DFT-PBE run on W2MoSi6 [#21], (001) slab, t_film = 19.8 Å finished: electron work function = 4.25 eV
DFT-PBE run on eta-Ta2N3 [Pnma], (001) surface, 8.1 Å film finished: electron work function = 4.50 eV
AM05 run on CrCTe [Pmn21], (100) surface, 5.1 Å film finished: electron work function = 4.28 eV
DFT-PBEsol run on NaFeAs [P4/nmm], (100) surface, 9.7 Å film (remark: doubtful) finished: electron work function = 3.45 eV; vs lab value: NaFeAs (P4/nmm): work function 2.45 eV (on the (001) face, by laser photoemission, on a cleaved crystal)
DFT (r2SCAN) run on ThB12 [#225], (001) slab, t_film = 11.3 Å finished: electron work function = 4.96 eV
PW91 run on ordered Zr0.2Ti0.8N [#87], (001) slab, t_film = 8.6 Å finished: electron work function = 2.45 eV
DFT (LDA) run on Y2C2IBr, free-standing 2D crystal (remark: doubtful) finished: electron work function = 4.59 eV
AM05 run on PtAgCu3 [#160], (11-20) slab, t_film = 6.8 Å finished: electron work function = 4.22 eV
DFT (r2SCAN) run on Pd3Ag [#139], (100) slab, t_film = 3.9 Å finished: electron work function = 4.82 eV
optB88-vdW run on Fe2PAsSe6 [#8], free-standing 2D crystal, 2L (remark: doubtful) finished: electron work function = 5.30 eV
DFT (r2SCAN) run on BiSbSe2Te, Hf_Sb defect in a sheet, 1 in every 7 substituted (remark: doubtful) finished: electron work function = 3.89 eV
PBE+D3(BJ) run on orthorhombic CrI2, free-standing 2D crystal, 4L finished: electron work function = 4.37 eV
DFT (r2SCAN) run on ordered In0.5Al0.5As [#164], (10-10) slab, t_film = 13.3 Å finished: electron work function = 5.25 eV
DFT (LDA) run on Au3Zn [#221], (111) slab, t_film = 9.3 Å finished: electron work function = 5.33 eV
DFT (r2SCAN) run on PtCoO2 [#166], (11-20) slab, t_film = 7.0 Å finished: electron work function = 4.52 eV
WC run on NbP [#109], (110) slab, t_film = 7.0 Å finished: electron work function = 3.77 eV
DFT (LDA) run on TiNiGe2 [#31], (100) slab, t_film = 9.7 Å finished: electron work function = 4.53 eV
DFT-PBEsol run on ReRu [#166], (10-10) slab, t_film = 3.9 Å finished: electron work function = 4.82 eV
DFT-PBEsol run on GeSb2Se4 [R-3m], (11-20) surface, 5.7 Å film (remark: doubtful: the cell's symmetry or starting geometry may have kept it from a lower structure) finished: electron work function = 5.11 eV
DFT (LDA) run on CoPtSi2 [#26], (010) slab, t_film = 17.7 Å finished: electron work function = 4.86 eV
DFT-PBEsol run on Pb3GeSn2 [#44], (010) slab, t_film = 13.9 Å finished: electron work function = 4.28 eV
SCAN run on NbC [#216], (110) slab, t_film = 10.2 Å finished: electron work function = 3.94 eV; vs lab value: NbC (Fm-3m): work function 4.02 eV (298 K)
DFT-PBEsol run on Fe5Co [Cmmm], (010) surface, 6.0 Å film finished: electron work function = 4.97 eV
rSCAN run on BiTaS2Se2 [#8], free-standing 2D crystal, 1-layer (remark: doubtful) finished: electron work function = 5.91 eV